Computed values

Formula & Symmetry & System & Functional & Result & experiment \\
\hline
Co4HfZrSi4 & C2/m & - & GGA-PBE & mean atomic volume 13 Å^3/atom & - \\
RbKNb$_2$O$_6$ & P4/mmm, no. 123 & ε_[001] = -1.6%, uniaxial & r²SCAN & unit cell dimension a 5.699 angstrom; unit-cell parameter c 3.953 angstrom; crystal density 5.255 g/cm³; mean nearest-neighbor separation 2.161 angstrom; minimum distance from Rb to its nearest neighbors 2.836 angstrom; maximum first-shell bond length around rubidium 2.850 angstrom & - \\
stibiocolumbite (SbNbO$_4$) & - & biaxial ε$_∥$ = -0.5%, (001) plane & r²SCAN & mean atomic volume 14 Å^3/atom & unstrained SbNbO4 (Pna21): volume = 13.47 Å³/atom (diffraction) \\
Ti2CN & P4/mmm & +1.5% biaxial strain in the (100) plane & GGA-PBEsol & mean atomic volume 10 Å^3/atom & - \\